orthorhombic Sc-Cu compound Sc3Cu (Pnma), (010) surface plane, 8.7 Å film; r2SCAN; WF: 3.23 eV
tetragonal iron niobium germanide (FeNbGe2) (P4/nmm); r2SCAN+rVV10; density of states within about 0.4 eV of the Fermi energy: 0.372 states/eV per atom; spin polarization P close to the Fermi level: -33.92 %; largest local spin magnetic moment μ_spin: 2.875 Bohr magnetons
rhombohedral TlRbC2O6 (R-3), point defect H_i^0, 30-atom cell; r2SCAN+D4; total spin magnetic moment of the cell: 1 Bohr magnetons; largest local spin magnetic moment μ_spin: 0.242 Bohr magnetons
tetragonal iron cobalt boride (Fe2CoB2) (P4/mbm), (101) surface plane, 5.0 Å film; BEEF-vdW; magnetic moment per atom: 0.89 Bohr magnetons per atom
rhombohedral potassium praseodymium sulfide (KPrS2) (R-3m); r2SCAN+SOC (remark: doubtful: the cells may be in different spin or electronic states, so their differences needn't come from the stated change); density of states within about 0.4 eV of the Fermi energy: 0.720 states/eV per atom
VW2Si6 (I4/mmm), (110) surface, 6.7 Å film; r2SCAN+SOC; surface formation energy: 2.34 J/m^2
tetragonal Fe-Rh-Pd compound Fe4RhPd4 (I4/mmm); BLYP (remark: doubtful: it includes the strain energy of another functional's geometry); E_f: -0.01 eV atom⁻¹
hexagonal Mg-Zn-Al compound MgZnAl (P-62m); MS2; density of states within about 0.4 eV of the Fermi energy: 0.339 states/eV per atom
Mg3RhPd2Ga3 (P-62m), neutral Mg vacancy, 27-atom cell, from the pure elements; r2SCAN; defect formation enthalpy ΔH_f: 1.75 eV
SrRhGeSi2 (I4mm); vdW-DF3-opt1; density of states within about 0.4 eV of the Fermi energy: 0.381 states/eV per atom
tetragonal Mn-Co compound MnCo5 (P4/mmm), (110) surface plane, 3.4 Å film; MEAM (force field); surface formation energy: 1.84 J/m^2
rock-salt AgCl, (001) surface plane, 16.3 Å film; PBE0@PBE; calculated minimum vertical band gap: 4.568 eV; vs lab value: bulk AgCl (Fm-3m): smallest direct gap 5.15 eV
AlTi2C MAX phase (P6_3/mmc), point defect O_C, 1 in 8; r2SCAN; substitution energy: -3.52 eV
tetragonal ordered In0.25Ga0.25Al0.5P (I-42m), point defect Ga_Al^0, 40-atom cell, from the pure elements; PET-OMat-S (machine-learned potential); defect formation enthalpy ΔH_f: 0.44 eV
monoclinic PbGe4Se2Te3 (Cm); PBEsol; volume per atom: 25.6 Å³ per atom
rhombohedral hafnium vanadium carbide (Hf4VC5) (R-3m), neutral vanadium antisite on the Hf site (site 2 of 2), 30-atom cell; r2SCAN; density of states within about 0.4 eV of the Fermi energy: 0.266 states/eV per atom
monoclinic MgCa2Li4Si2N6 (C2/m); HSE06; cell length a: 5.870 Å; b: 9.760 Å; c lattice constant: 5.589 Å; vs lab value: a = 5.906, b = 9.817, c = 5.611 Å (single crystal, 293 K, single-crystal X-ray diffraction, on the paper's own axes)
Cr6CoRu (Pm-3); r2SCAN-L; density of states within about 0.4 eV of the Fermi energy: 1.350 states/eV per atom
trigonal hafnium cobalt copper germanide (Hf2CoCuGe2) (P3m1), (11-20) surface plane, 4.1 Å film; r2SCAN; surface formation energy: 1.89 J/m^2
trigonal niobium molybdenum aluminum carbide (Nb2MoAlC2) (P3m1); PBEsol; density of states within about 0.4 eV of the Fermi energy: 0.472 states/eV per atom
orthorhombic cesium nickel sulfide (Cs2Ni3S4) (Fmmm); PBEsol; modulus of rigidity (Hill average): 8.44 GPa; polycrystalline Young's modulus (Hill): 22.66 GPa; Poisson's ratio (Voigt–Reuss–Hill average): 0.342; speed of sound (longitudinal, polycrystalline): 2.803 km/s; isotropic aggregate V_S: 1.373 km/s; Θ_D (elastic): 160.3 K
rhombohedral Rb3SbF6 (R3), point defect Hf_Sb, 1 in 4; PBEsol; substitution energy: -4.07 eV
monoclinic ordered PbSn3Se2.5S1.5 (Cm); rev-vdW-DF2; volume per atom: 26.6 Å³ per atom
TiNbCo5Al (P4/mmm), neutral Nb-on-Al antisite, 32-atom cell, from the pure elements; PET-OMat-S (machine-learned potential); defect formation enthalpy ΔH_f: 2.39 eV
trigonal tantalum vanadium gallium carbide (TaV3Ga2C2) (P3m1), (11-20) surface plane, 4.4 Å film; PBEsol; density of states within about 0.2 eV of the Fermi energy: 0.608 states/eV per atom
tetragonal Au-Cu-Zn compound AuCu2Zn (I4/mmm), (100) surface plane, 3.8 Å film; rMS-RPBEl (remark: doubtful: the k-mesh, or the interpolation on it, may be too coarse); density of states within about 0.2 eV of the Fermi energy: 0.448 states/eV per atom
monoclinic tantalum vanadium carbide (TaV5C6) (C2/m), (010) surface plane, 13.3 Å film; HSE06; calculated band gap: 0.00 eV
ZrSi2 (Cmcm), (100) surface, 3.7 Å film; PBEsol; average nearest-neighbor distance: 2.455 Å; slab thickness between the outermost nuclei: 2.916 Å; minimum atomic pair distance r_min: 2.356 Å
monoclinic ordered Mg0.4Cd0.6Se0.4Te0.6 (Cm), point defect Bi_Te (site 2 of 3), 1 in 9; PET-OMat-S (machine-learned potential); substitution energy: 1.88 eV
tetragonal Ca-Y-Cu compound CaY2Cu (P4/mmm), (110) surface plane, 7.4 Å film; HSE06; WF: 2.96 eV
rhombohedral Ca-Pd-Ag-Zn compound CaPdAgZn (R3m), (11-20) surface plane, 6.6 Å film; HSE06 (remark: doubtful: it includes the strain energy of another functional's geometry); surface formation energy: 0.87 J/m^2
monoclinic hafnium niobium titanium carbide (HfNbTi2C4) (Cm); PBEsol; wavenumber of the lowest-lying optical phonon at the Brillouin zone centre (negative if imaginary): 176.4 cm^-1